Simulation summary

SnSi3 in P-4m2, +2.25% uniaxial strain along [110]; GW (G0W0 from PBE); calculated smallest valence-to-conduction band gap at the same k-point 0.753 eV
ordered Mg0.25Zn0.75O in Cm, at 7.5 GPa; HSE06@PBE; calculated smallest valence-to-conduction band gap at the same k-point 3.277 eV [expt.: Mg0.25Zn0.75O (alloy, P63mc): band gap 3.83 eV (film, optical absorption)]
ZrGe2N4 in R3m, +3% uniaxial strain along [0001], other dimensions held; WC; calculated smallest valence-to-conduction band gap at the same k-point 0.603 eV
Ga6P5As in P3m1; WC; calculated smallest valence-to-conduction band gap at the same k-point 0.949 eV
Mg2GaAlIn2O8 in Pm; DFT-LDA; calculated smallest valence-to-conduction band gap at the same k-point 2.187 eV
Ba3Ti2SnO9 in Pmm2, +1.6% uniaxial strain along [100]; vdW-DF-C09; calculated smallest valence-to-conduction band gap at the same k-point 2.202 eV
PtHfS4 in P2/m, ε_biax = -1.2% in the (100) plane; GW (G0W0 from LDA) (remark: doubtful: the step to a band edge, which was taken from another method's bands, may not hold here); calculated smallest valence-to-conduction band gap at the same k-point 1.567 eV
ScTlF4 in P4/mmm, +2% uniaxial deformation along [001]; PBE0; calculated smallest valence-to-conduction band gap at the same k-point 6.669 eV
PbSn4GeTe6 in C2/m; HSEsol; calculated smallest valence-to-conduction band gap at the same k-point 0.418 eV
AlGaIn2Sb4 in Cm; HSE06 hybrid DFT; calculated smallest valence-to-conduction band gap at the same k-point 0.504 eV
Ag3TlSe2 in C2/m, ε_biax = -0.8% in the (001) plane; HSE06@PBE; calculated smallest valence-to-conduction band gap at the same k-point 1.173 eV
PtSnSe4, sheet, +1% in-plane biaxial strain; DFT-LDA; calculated smallest valence-to-conduction band gap at the same k-point 1.201 eV
rutile SnO2 in P42/mnm, [100], [001] shear strain component = +1.5%; GW (G0W0 from PBE); calculated smallest valence-to-conduction band gap at the same k-point 1.733 eV [expt.: SnO2 (P42/mnm): band gap 3.6 eV (n-type)]
GaSc2N3 in P-3m1, -0.8% uniaxial deformation along [11-20]; DFT (PBE); calculated smallest valence-to-conduction band gap at the same k-point 1.972 eV
ordered AlP0.25As0.75 in R3m, ε_biax = +3% in the (0001) plane; PBE0 (remark: doubtful: the k-mesh, or the interpolation on it, may be too coarse); calculated smallest valence-to-conduction band gap at the same k-point 2.838 eV
GaHg2AgS4 in Pmn21; DFT (PBE); calculated smallest valence-to-conduction band gap at the same k-point 0.216 eV
HgZnMgTe3 in Imm2, under biaxial strain of +2% in the (001) plane, other dimensions fixed; PBE0@PBE; calculated smallest valence-to-conduction band gap at the same k-point 1.960 eV
InAlScYN4 in Cm, +1.2% uniaxial deformation along [001]; r2SCAN meta-GGA; calculated smallest valence-to-conduction band gap at the same k-point 2.159 eV
SnSSe in P3m1; HSE06 hybrid DFT; calculated smallest valence-to-conduction band gap at the same k-point 1.592 eV
AuAsF4 in Cmmm, same cell size and shape as AuSbF4; r²SCAN+D3(BJ); calculated smallest valence-to-conduction band gap at the same k-point 1.057 eV
beta-Ge3N4 in P63/m, ε_biax = +0.5% in the (0001) plane; DFT (PBE); calculated smallest valence-to-conduction band gap at the same k-point 1.896 eV
elpasolite LaLiCs2Cl6 in Fm-3m, [001], [110] shear strain component = +0.75%; HSE06 hybrid DFT; calculated smallest valence-to-conduction band gap at the same k-point 6.338 eV
SnZnSc2O6 in P-6m2; GW (G0W0 from PBE); calculated smallest valence-to-conduction band gap at the same k-point 2.004 eV
GeBi3SbTe7 in P3m1, ε_biax = -1.5% in the (0001) plane; DFT-LDA; calculated smallest valence-to-conduction band gap at the same k-point 0.383 eV
W2Mo2Se7Te in P3m1; HSE06 hybrid DFT; calculated smallest valence-to-conduction band gap at the same k-point 1.299 eV
PtTiS4 in P2/m; rev-vdW-DF2; calculated smallest valence-to-conduction band gap at the same k-point 0.467 eV
TiSrO3 in R3m, ε_biax = +2.25% in the (11-20) plane; GLLB-SC (remark: doubtful: the cells may differ in a second way, such as a distortion that only some of them made, so their differences needn't come from the stated change); calculated smallest valence-to-conduction band gap at the same k-point 4.788 eV [expt.: unstrained TiSrO3 (cubic perovskite): smallest direct gap 3.75 eV (Γ-Γ)]
Zr2PbBaO6 in Pmm2; DFT (PBE); calculated smallest valence-to-conduction band gap at the same k-point 3.565 eV
BiBaNa in P-62m, ε_biax = +0.75% in the (0001) plane; r2SCAN meta-GGA; calculated smallest valence-to-conduction band gap at the same k-point 0.828 eV
ordered Sn0.5Ge0.5O in Cmc21; HSE06@PBE; calculated smallest valence-to-conduction band gap at the same k-point 2.933 eV
HfO2 in P42/nmc; DFT-LDA; calculated smallest valence-to-conduction band gap at the same k-point 4.628 eV [expt.: HfO2 (monoclinic, P21/c): smallest direct gap 5.61 eV (powder, 300 K, diffuse reflectance)]
ordered In1.5Ga0.5O3 in R3, ε_biax = +2.4% in the (11-20) plane; DFT (PBEsol); calculated smallest valence-to-conduction band gap at the same k-point 1.189 eV